DFT results

At the r2SCAN level, CsTlO2 (space group R-3m) (-0.75% biaxial strain in the (0001) plane) shows a volume per atom of 18.1 A^3/atom.
At the PBEsol level, zincblende CoN shows a volume per atom of 9.2 A^3/atom.
According to vdW-DF-C09, Sc2RuCo (space group Fm-3m) has a heat of formation of -0.50 eV/atom.
According to r2SCAN, Br2ClIK4 (space group I-4, tetragonal) has an electron effective mass of 0.50 m₀.
According to r2SCAN, Ge3Ti2Zn (space group Amm2, orthorhombic) (+2% (100) biaxial strain) has a volume per atom of 16.1 A^3/atom.
At the BLYP level, AlLi2Pt (space group F-43m, cubic) shows a theoretical energy gap of 0.00 eV.
According to PBEsol, S3SeSn2Zn2 (space group P3m1, trigonal) has a volume per atom of 25.9 A^3/atom.
According to revTPSS, Ta2HfW5 (space group P-4m2) has a volume per atom of 16.6 A^3/atom.
In experiments on AlCo2Nb (Fm-3m), the ordered moment is 0.67 μB (for Co). At the rSCAN level, Heusler AlCo2Nb (space group Fm-3m, cubic) shows a DOS within ~0.2 eV of EF of 0.212 states/eV per atom, a ⟨vF⟩ of 4.472 10⁵ m/s, a spin polarisation of the electronic states near the Fermi level of 99.98 % and a max. atomic spin moment ms of 1.168 μB.
At the EAM (force field) level, AgAu4 (space group I4/mmm, tetragonal) shows a volume per atom of 16.9 A^3/atom.
According to PET-MAD-S 1.6 (machine-learned potential), Al4Cu4Mo3V (space group I4mm, tetragonal) has a heat of formation of -0.18 eV/atom.
At the optB88-vdW level, AsAu2Cs3KP (space group Pm, monoclinic) shows a theoretical energy gap of 0.84 eV.